According to r²SCAN, LiOCN (R3m) has a total magnetic moment per atom of 0.00 Bohr magnetons per atom.
At the RPBE level, the (201) surface plane of Y2Pd2In (P4/mbm) shows an E_ads(dissociated CH4, adjacent fragments, RPBE) of 0.95 eV.
According to r²SCAN, GdPd3P (P4/nmm) has a heat of formation of -0.93 eV atom⁻¹.
At the the study of doping limits (r2SCAN+rVV10, against HSE06's band edges) level, BeTe (F-43m) shows a lowest Fermi level attainable by p-type doping, referenced to the VBM of -1.01 eV and an n-type doping limit below the CBM of 0.61 eV.
At the PBEsol level, Si: silicon with 1 As and 2 C added, and 2 Si removed, structure 9bf6d0 shows an energy relative to the initial configuration of -0.36 eV.
At the r²SCAN level, Ba2Pt2Ag (Cmce) shows a cell volume per atom of 26.3 Å^3/atom.
According to r2SCAN+rVV10, NbOCl2F (Cmc2_1) has a cell volume per atom of 21.4 Å^3/atom.
At the r2SCAN+rVV10 level, Li3TcO5 (C2/m) shows a theoretical density of 3.37 g cm⁻³, a ΔE vs. competing phases of 34 meV/atom and an E_coh of 4.77 eV atom⁻¹.
At the r2SCAN level, CuInSe2 (dopant: Cd, doping density: 10^18/cm³, growth: 950 °C at anion share 0.95 and Cu share 1) shows a log10 p (cm^-3) of 21.15, a log₁₀ of the concentration of compensating charges in cm⁻³ of 19.44 and a dopant supersaturation of -0.841 eV.
At the r2SCAN level, diamond (C), doped with 10^20.05 cm⁻³ B, grown at 800 °C with 10^−1 bar of hydrogen, annealed at 600 °C (remark: hydrogen from H2 or its compound with the anion, whichever gives it the lower chemical potential) shows a log10 p (cm^-3) of 19.73, a log10 of the solubility limit in cm⁻³ of 18.31 and a dopant supersaturation of 0.761 eV.
According to r2SCAN+rVV10, the (001) surface of CsNaRu3As3 (P4mm) has a specific surface energy of 0.17 J/m².
According to r²SCAN, Zr5CuSb3 (P63/mcm) has a computed band gap E_g of 0.00 eV.
According to r2SCAN+rVV10, TlH4F5 (I4_1/a) has a theoretical density of 3.90 g cm⁻³, a ΔE vs. competing phases of 5 meV/atom and an E_coh of 3.37 eV atom⁻¹.
At the r²SCAN level, CaZn2As2 (P-3m1) shows a cell volume per atom of 20.8 Å^3/atom. Experimentally, it has a volume of 21.03 Å³/atom (diffraction).
At the r2SCAN+rVV10 level, Ge9As (R3m) shows a cell volume per atom of 23.1 Å^3/atom.
According to QSGW with the vertex, TlCl (Pm-3m) has a vertex-corrected QSGW band gap of 3.92 eV and a minimum vertical gap E_g,dir at the vertex-corrected QSGW level of 3.92 eV. Measurements on TlCl (Pm-3m) find a band gap of 3.2 eV (cubic) and a smallest direct gap of 3.42 eV.
At the GGA-PBEsol level, Ce-doped {Lu12}[Al4Ga4](Al8Ga4)O48 shows a host lattice constant of 11.947 angstrom.
At the r2SCAN+rVV10 level, ScZrSb (I4/mmm) shows a theoretical density of 6.26 g cm⁻³, an E_coh of 5.18 eV atom⁻¹ and a DOS at the Fermi level of 1.05 per eV per atom.
According to r²SCAN, SrGeO3 (Pm-3m) has a theoretical density of 6.29 g cm⁻³, a ΔE vs. competing phases of 84 meV/atom and an E_coh of 5.28 eV atom⁻¹. Measurements on SrGeO3 (triclinic, P-1) find a density of 4.47 g/cm³ (direct density measurement).
At the r2SCAN+rVV10 level, the (001) surface plane of Li4TiS4 (I222) shows a semilocal ionisation potential IP = E_vac − E_V of 5.51 eV and an EA (semi-local DFT) of 2.78 eV.
At the r²SCAN level, Ba3Cd2Zn4O9 (C2/m) shows a hydrogenic donor binding energy of 4.22 meV, a donor Bohr radius of 47.2 angstrom and an effective static dielectric constant seen by a point charge of 37.4.
At the HSE level, TaO(PO4) (Cc) shows a computed band gap E_g of 5.30 eV.
According to r2SCAN+rVV10, InO(NO3) (Pcca) has a theoretical density of 4.95 g cm⁻³, a ΔE vs. competing phases of 61 meV/atom and an E_coh of 4.02 eV atom⁻¹.
According to r²SCAN, Ni2Cu5Zn4 (I4/mmm) has a heat of formation of -0.12 eV atom⁻¹.
At the r²SCAN level, scheelite CaCrO4 shows a computed minimum direct band gap of 2.51 eV.
At the r²SCAN level, thoreaulite (SnTa2O6) shows a theoretical density of 8.20 g cm⁻³, a ΔE vs. competing phases of -28 meV/atom and an E_coh of 6.77 eV atom⁻¹.
According to r²SCAN, Pb2ZnF6 (P4_2/ncm) has a computed band gap E_g of 4.41 eV.
At the r²SCAN level, Rh5Ga4Ge (R-3m) shows a cell volume per atom of 13.7 Å^3/atom.
According to r²SCAN, Hf6Hg4C5 (P-3m1) has a total magnetic moment per atom of 0.00 Bohr magnetons per atom.
At the r2SCAN+rVV10, against HSE06's band edges level, hydrogen in an interstitial position in Cs2SeBr6 (Fm-3m) shows a donor transition level below the conduction band minimum of 0.97 eV, a H_i acceptor level above the VBM of 1.57 eV and a deepest defect level measured from the nearest band edge of 0.97 eV.
At the rev-vdW-DF2 level, Nb2CCl2 (R-3m) shows an interlayer sliding barrier of 1.06 meV Å⁻² and a barrier height for layer gliding (at the higher-barrier gap where there are two) of 1.06 meV Å⁻².
At the GGA-PBE level, Cu3Sb4Se8 (Pm) shows a heat of formation of -0.20 eV atom⁻¹.